crystal, symmetry, case, lab value, method, remark, result
Be2Mn(10-10), P63/mmc, 10.7 Å thick film, -, DFT (PBEsol), doubtful, γ_surf 3.63 J/m^2
cubic Rb3Bi, Fm-3m, -, -, DFT-LDA, -, formation energy from the elements -0.41 eV atom⁻¹
Fe3Co, -, "thin (010)-oriented layer, ~8 Å thick ({110} of the parent cubic lattice), outermost Co replaced by Mn", -, r2SCAN meta-GGA, -, magnetization M 2.78 μB/atom
Ge3Si, P1, -, -, DFT (PBE), -, unit-cell edge length a 8.046 Å; b lattice parameter 8.047 Å; unit cell dimension c 10.62 Å
AuSn2, I4/mmm, "(001) surface, 19.4 Å film", -, WC, -, mean density of states in a window of roughly ±0.2 eV centred on EF 0.383 states/eV per atom
Ag, R-3m, -, -, DFT (PBEsol), -, mean density of states in a window of roughly ±0.2 eV centred on EF 0.275 states/eV per atom; average Fermi velocity 12.93 10⁵ m/s
LaBi3, Pm-3m, "(111) surface, 8.7 Å film", -, DFT (PBE), -, mean nearest-neighbour (NN) spacing 3.410 Å; vertical distance between the film's topmost and bottommost nuclei 5.838 Å; minimum nearest-neighbour distance 3.260 Å
GaTe, R3m, -, GaTe (C2/m): volume = 29.94 Å³/atom (diffraction), PET-OMat-S+D3(BJ) (machine-learned potential), -, cell volume per atom 29.8 Å3/atom